Calculated properties

crystal	symmetry	system	expt.	functional	remark	result
tetragonal Al2NP	P-4m2	-	-	r2SCAN	-	electron effective mass 0.34 electron masses
rhombohedral LiMnO2	R3m	-	LiMnO2 (Pmmn): ordered moment 3.69 μB (for Mn, 11 K, neutron powder diffraction)	PBEsol	not the ground state	density of states within about 0.2 eV of the Fermi level 0.706 states/eV per atom; mean Fermi velocity 1.452 10⁵ m/s; spin polarisation near the Fermi level 73.14 %; largest spin moment on one atom 3.621 μB
Sb2SSeTe	-	freestanding sheet, +4.5% in-plane biaxial strain	-	r²SCAN+D3(BJ)	-	energy relative to the unstrained cell 30.65 meV/atom; mean in-plane stress, positive in tension 3.703 N/m
CoPt2Ni	Cmmm	+2% biaxial strain in the (010) plane	-	EAM (force field)	-	energy relative to the unstrained cell 4.225 meV/atom; mean in-plane stress, positive in tension 2.567 GPa
tetragonal LaYCu2Sb4	P4mm	under uniaxial strain of -1.2% in the [100] direction	-	r2SCAN	-	volume 24 Å³ per atom
K3RbNa4Se4	P-43m	-	-	PBE	doubtful	hole mass (harmonic mean over directions) 6.293 m_e
rhombohedral Mn2NF	R-3m	-	-	HSEsol	not the ground state	calculated band gap 0.0 eV
rhombohedral Ge2SeTe	R-3m	-	-	PBEsol	doubtful: the gap is so narrow that the bands may be crossed or inverted	calculated smallest direct gap 0.093 eV